Calculated properties

Experimentally, AgP2 (P21/c) has a formation enthalpy of -44.8 kJ/mol (298 K, relative to white phosphorus). Calculations on monoclinic AgP2 (silver diphosphide) (#14) with hybrid DFT (HSE06) yield a formation energy from the elements of -0.07 eV per atom.
With r²SCAN+rVV10, we obtain for trigonal SrCa2N2 (#164) a theoretical energy band gap of 2.14 eV.
In the lab, Li3Bi (Fm-3m) shows a formation enthalpy of -232.3 kJ/mol. With DFT (r2SCAN), we obtain for cubic lithium bismuthide a formation energy from the elements of -0.63 eV per atom.
With DFT (r2SCAN), we obtain for the (010) face of monoclinic Hf2NiGa3 (#8) (no spin) a surface energy γ of 1.81 J/m2.
With r²SCAN+rVV10, we obtain for the (101) face of orthorhombic Mg2BiN (#74) a surface energy γ of 0.84 J/m2.
With DFT (r2SCAN), we obtain for hexagonal La5Cu19P12 (#189) a magnetization M of 0.00 μB/atom.
Calculations on orthorhombic Ba2IrO5 (#62) (temperature: 300) with r²SCAN+rVV10 (remark: without scattering by spins) yield a lattice contribution to the thermal conductivity at 300 K, maximized over direction (Boltzmann equation, r2SCAN functional) of 2.95 W/m-K, an isotopically pure average lattice thermal conductivity at 300 K (r2SCAN, BTE) of 2.03 W/m-K, an a-axis lattice thermal conductivity at 300 K (r2SCAN, phonon BTE) of 1.64 W/m-K, a component of the lattice thermal conductivity tensor along b at 300 K (DFT-r2SCAN, BTE) of 2.95 W/m-K and a c-axis phonon thermal conductivity κph at T = 300 K (Boltzmann transport equation, r²SCAN meta-GGA) of 1.46 W/m-K.
As measured, Ta0.6W0.4 (alloy, Im-3m) has a bulk modulus of 237.9 GPa (298 K, ultrasonic pulse superposition). Calculations on tetragonal Ta3W2 (#139) with DFT (r2SCAN) yield a bulk modulus of 242 GPa.
With DFT (r2SCAN), we obtain for the (001) face of tetragonal ScPd15Pb4 (#123) a surface energy γ of 1.28 J/m2.
Calculations on orthorhombic Pd2Se3 (#59) with DFT (r2SCAN) yield a magnetization M of 0.00 μB/atom.
Experimentally, SiO2 (amorphous) has a bulk modulus of 36 GPa (adiabatic). Calculations on monoclinic SiO2 (silica) (#12) with DFT (r2SCAN) yield a bulk modulus of 38 GPa.
With r²SCANh, we obtain for tetragonal Mg2VO4 (#141) (remark: the magnetic order is undecided) a magnetization M of 0.14 μB/atom.